formula, space group, system, theory, remark, result, observed
Sn3CuO4, "P4mm, no. 99", -, r2SCAN+rVV10, -, D(E) averaged from about 0.2 eV below to about 0.2 eV above EF 0.196 states/eV per atom, -
rutile MoO2, -, rutile-type starting structure, DFT-PBEsol, doubtful: the cell isn't fully relaxed, volume per atom 11.3 Å³ per atom, volume = 11.02 Å³/atom (diffraction)
Ga2PAs, "Pmn21, no. 31", -, r2SCAN+D3(BJ)-ATM, -, volume per atom 21.2 Å³ per atom, -
AlTiIn2SbAs3, "Cm, no. 8", -, MACE-MPA-0 (machine-learned potential), -, polycrystalline shear modulus in the Voigt-Reuss-Hill approximation 11.54 GPa; VRH Young's modulus 31.53 GPa, -
InSc3YN5, "Cm, no. 8", +1% isotropic strain within the (010) plane, DFT-PBEsol, -, longest center-to-vertex distance in the N coordination polyhedron 2.473 Å; relative change in the (010) interplanar spacing -0.488 %, -
AlInCu2O4, "Imm2, no. 44", +0.5% isotropic strain within the (100) plane, DFT-PBE, doubtful, harmonic mean of the directional hole effective masses 3.315 m_0, -
GaAlBN3, Cm, -, DFT (LDA), -, electron band mass 0.62 m_0, -
CuRu4Ta2Ti3, "P4mm, no. 99", +1.6% isotropic strain within the (001) plane, DFT-PBEsol, -, a 3.104 Å; c lattice constant 15.38 Å; ρ_calc 10.91 g/cm3; mean nearest-neighbour distance 2.659 Å; minimum distance from Ru to its nearest neighbors 2.635 Å; longest center-to-vertex distance in the Ru coordination polyhedron 3.341 Å, -
Si3C2Ge, "I-4m2, no. 119", -, revPBE, -, volume per atom 14.3 Å³ per atom, -
PbGeC2, "P-4m2, no. 115", -, PET-OMAD-S (machine-learned potential), -, lowest optical phonon frequency at Γ (imaginary shown as negative) 121.9 cm-1, -
CsAsF6, R-3, -, DFT (LDA), -, ρ_calc 4.434 g/cm3; mean nearest-neighbour distance 1.903 Å; a 7.415 Å; c lattice constant 7.594 Å; average distance from the As site to its 6 nearest neighbors 1.750 Å, "a = 7.723 Å (single crystal, single-crystal X-ray diffraction)"
InBr, Cmcm, -, HSE06@PBE, -, calculated VBM–CBM gap 1.49 eV, "band gap = 2.13 eV (single crystal, 2 K, wavelength-modulated absorption)"
α-PbCsI3, "Pm-3m, no. 221", -, DFT-PBE, -, Poisson's ratio (Voigt–Reuss–Hill average) 0.307; vL (polycrystal) 2.281 km s⁻¹; aggregate shear-wave velocity VS 1.204 km s⁻¹; θD from elastic constants 106.9 K, -
AlB3N4, Imm2, -, r2SCAN+D3(BJ), -, volume per atom 10.1 Å³ per atom, -
LiPd7, Fm-3m, -, GFN1-xTB (tight binding), -, bulk modulus 127 GPa, -
MgNa2Se2, "Ibam, no. 72", uniaxial [001] strain of +2.4%, PBE0, -, calculated direct band gap 3.770 eV, -